Calculated properties

Crystal & Space group & Case & Functional & Remark & E_form [eV/atom] & measured \\
\hline
VGe2Sb & R3m, No. 160 & - & PBEsol & doubtful: it includes the strain energy of another functional's geometry & 0.2 & - \\
InSbSe3 & R3m, No. 160 & - & revPBE+D3(BJ) & doubtful: it includes the strain energy of another functional's geometry & -0.4 & - \\
IrNiCu2 & Cm, No. 8 & - & PBE & doubtful: it includes the strain energy of another functional's geometry & 0.1 & - \\
ScInGa2O6 & P3m1, No. 156 & - & PBEsol & - & -2.2 & - \\
ordered Mg0.125Zn0.875O & Pm, No. 6 & - & PBEsol & - & -1.6 & - \\
ScSbTe3 & P3m1, No. 156 & - & r2SCAN+SOC & doubtful: it includes the strain energy of another functional's geometry & -0.6 & - \\
TiWN2 & P-6m2, No. 187 & - & PET-OMAD-S (machine-learned potential) & - & -1.1 & - \\
CdGeAs2 (cadmium germanium diarsenide) & Aem2, No. 39 & - & SCAN & doubtful: it includes the strain energy of another functional's geometry & -0.1 & CdGeAs2 (I-42d): formation enthalpy = -64.8 kJ/mol \\
BaSrZrRuO6 & Pmmm & - & MACE-MPA-0 (machine-learned potential) & - & -2.6 & - \\
In4GaBN6 & Cm & - & PET-MAD-S 1.6 (machine-learned potential) & - & -0.3 & - \\
HfZr3C3N & R3m & - & AM05 & doubtful: it includes the strain energy of another functional's geometry & -1.2 & - \\
CoSi (cobalt monosilicide) & P4/mmm, No. 123 & - & PBEsol & - & -0.5 & CoSi (P213): formation enthalpy = -100 kJ/mol, or -0.52 eV/atom (298 K) \\
ordered Ta1.5Nb1.5Si & R32, No. 155 & - & LDA & doubtful: it includes the strain energy of another functional's geometry & -0.4 & - \\
PbTiCSn & P3m1 & - & SCAN & doubtful: it includes the strain energy of another functional's geometry & 0.5 & - \\
Ta2C (ditantalum carbide) & P-31m, No. 162 & - & PBE & - & -0.6 & Ta2C (P-3m1): formation enthalpy = -210 kJ/mol, or -0.72 eV/atom (298.15 K) \\
TiGaAl & I41md & - & PET-OMAD-S (machine-learned potential) & - & -0.5 & - \\
Lu3NbO7 & Cmcm, No. 63 & - & AM05 & doubtful: it includes the strain energy of another functional's geometry & -3.3 & - \\
Y2AsPS8 & I-4m2, No. 119 & - & SevenNet-l3i5 (machine-learned potential) & - & -0.9 & - \\
In4Al2P3As3 & Pmm2, No. 25 & - & PBEsol & - & -0.3 & - \\
Sn2ZrTiO6 & Fm-3m & - & SevenNet-0 (machine-learned potential) & - & -2.3 & - \\
CoPt & Pm-3m, No. 221 & - & SevenNet-l3i5 (machine-learned potential) & - & 0.0 & CoPt (P4/mmm): formation enthalpy = -25 kJ/mol, or -0.13 eV/atom (thermochemical compilation) \\
BiTaO4 (bismuth orthotantalate) & Cmmm, No. 65 & - & MACE-MPA-0+D3(BJ) (machine-learned potential) & - & -2.3 & - \\
PbSiGe2 & R3m, No. 160 & - & SevenNet-0 (machine-learned potential) & doubtful: it relaxed to a cell whose proportions differ from the given one's by over 8% & 0.2 & - \\
GaSb & P4/mmm & - & SCAN & doubtful: it includes the strain energy of another functional's geometry & 0.2 & GaSb (F-43m): formation enthalpy = -41.9 kJ/mol \\
Sc4InGaN6 & Cm & - & PBEsol & - & -1.4 & - \\
HfSn2S3Se3 & P3m1, No. 156 & - & LAK & doubtful: it includes the strain energy of another functional's geometry & -0.8 & - \\
IrNiAs & P4/nmm & - & PBEsol & - & -0.1 & - \\
NbWMo2S8 & P3m1, No. 156 & - & r²SCAN & doubtful: it includes the strain energy of another functional's geometry & -1.0 & - \\
AuCu2Cl3 & P3m1 & - & LDA & - & -0.4 & - \\
InB5P2Sb4 & P3m1, No. 156 & - & WC & doubtful: it includes the strain energy of another functional's geometry & 0.3 & - \\
ZrGeSi2O8 & P3m1 & - & MACE-MPA-0 (machine-learned potential) & - & -2.7 & - \\
ordered Mg0.5Zn0.5Se & P3m1, No. 156 & P3m1 order with 38% unlike pairs & LDA & - & -0.9 & - \\